[DFT-HSE06] Ba2Sr2AsSbI2 [P2/m], on the lattice of Ba2Sr2AsSbBr2: computed smallest direct gap = 1.404 eV
[HSE06@PBE] GaB₂N₂P [I-4m2, tetragonal], +2.4% biaxial strain in (001), no Poisson relaxation: computed smallest direct gap = 1.928 eV
[DFT-HSE06] SnBaS₃ [R-3c, rhombohedral]: computed smallest direct gap = 0.832 eV
[rVV10] CoI3 [R-3], at 3 GPa: computed smallest direct gap = 0.611 eV
[DFT-HSE06] GaIn₃P₄ [P-4m2, tetragonal], in the In₃GaAs₄ lattice: computed smallest direct gap = 0.888 eV [measured: In0.75Ga0.25P (P63mc): band gap = 1.6 eV (nanostructure, 10 K, photoluminescence assigned to band-to-band emission)]
[PBEsol+D3(BJ)] Mg₃K₂SiP₄ [C222, orthorhombic]: computed smallest direct gap = 1.613 eV
[DFT-HSE06] ilmenite-type NbNaO₃ [R-3, rhombohedral]: computed smallest direct gap = 5.669 eV [measured: NbNaO3 (Pbcm): smallest direct gap = 4.45 eV (295 K, spectroscopic ellipsometry)]
[DFT-PBEsol] ZnAg₂SiS₂Se₂ [C2, monoclinic]: computed smallest direct gap = 0.823 eV
[DFT-PBEsol] Ge2N2O [Cmc21], +1.6% biaxial strain in the (001) plane, other dimensions held: computed smallest direct gap = 2.619 eV
[HSE06+D3(BJ)] Sc₂OS₂ [Cmc2₁, orthorhombic]: computed smallest direct gap = 2.935 eV, shear modulus (Hill average) = 55.60 GPa, Young's modulus (Hill average) = 144.4 GPa, Poisson's ratio (Hill average) = 0.299, longitudinal speed of sound in a polycrystal = 7.333 km/s, transverse speed of sound in a polycrystal = 3.929 km/s
[HSEsol] NbRb₂SeCl₅ [I4mm, tetragonal], under 6 GPa pressure: computed smallest direct gap = 2.149 eV
[revM06] alpha-cristobalite GeO2 [P41212], -0.5% biaxial strain in the (100) plane: computed smallest direct gap = 7.638 eV [measured: unstrained GeO2 (rutile, P42/mnm): band gap = 4.68 eV]
[TPSSh] Mg2Zn3Se4Te [Imm2]: computed smallest direct gap = 2.165 eV
[WC] HgMgSi₂P₄ [I-4, tetragonal]: computed smallest direct gap = 1.469 eV
[B1WC] Sr4YSc7O16 [Pm], at 8 GPa: computed smallest direct gap = 4.944 eV
[DFT-PBEsol] RuAsP [Pmn2₁, orthorhombic], (001) in-plane biaxial strain of +1%: computed smallest direct gap = 0.871 eV
[DFT-PBEsol] Ge₃Si₁₁ [R3m, rhombohedral], uniaxial [1-100] strain of +0.8%: computed smallest direct gap = 1.073 eV
[r2SCANh] tetragonal PbTiO3 [P4mm]: computed smallest direct gap = 3.837 eV
[B3LYP] PNbO4 [Cmcm]: computed smallest direct gap = 3.871 eV
[r2SCAN+rVV10] ZrHfGeS6 [P3m1], on the lattice of ZrTiGeS6: computed smallest direct gap = 1.410 eV
[r2SCAN+D3(BJ)] LaIBr₂ [Cmc2₁, orthorhombic], +2% [100] uniaxial strain, lateral dimensions fixed: computed smallest direct gap = 3.116 eV
[DFT-HSE06] PbRaSO₆ [P312, trigonal]: computed smallest direct gap = 2.895 eV
[DFT-r2SCAN] 4H-SiC: computed smallest direct gap = 3.789 eV [measured: SiC (3C, F-43m): smallest direct gap = 6.0 eV (298 K)]
[r2SCAN50] AlGaSc₂N₄ [P4/mmm, tetragonal]: computed smallest direct gap = 4.906 eV
[DFT (LDA)] BSb [P4₂/mnm, tetragonal]: computed smallest direct gap = 0.776 eV
[evGW@r2SCAN] InGa2AlSb4 [P-42m], +2% biaxial strain in the (001) plane, other dimensions held: computed smallest direct gap = 0.585 eV
[DFT-HSE06] Ba3SiS4O [R3m]: computed smallest direct gap = 3.918 eV
[GLLB-SC] V2MoO8 [Cmm2]: computed smallest direct gap = 2.761 eV
[r2SCAN+D3(BJ)-ATM+SOC] GaIn₄As₅ [Imm2, orthorhombic], uniaxial [100] strain of -2% (remark: doubtful: the gap is so narrow that the bands may be crossed or inverted): computed smallest direct gap = 0.031 eV [measured: In0.8Ga0.2As (alloy, zinc blende, F-43m): band gap = 0.51 eV (film, 300 K, photoluminescence)]
[DFT-HSE06] Pt₂CsFr₃H₄ [Amm2, orthorhombic], (100) in-plane biaxial strain of +1.5%: computed smallest direct gap = 2.047 eV
[revM06] K₂SeS [P6₃mc, hexagonal], (0001) in-plane biaxial strain of +3%: computed smallest direct gap = 3.907 eV
[PBEsol+D3(BJ)] ZnMg₅O₆ [P-6m2, hexagonal], (11-20) in-plane biaxial strain of +2%: computed smallest direct gap = 2.689 eV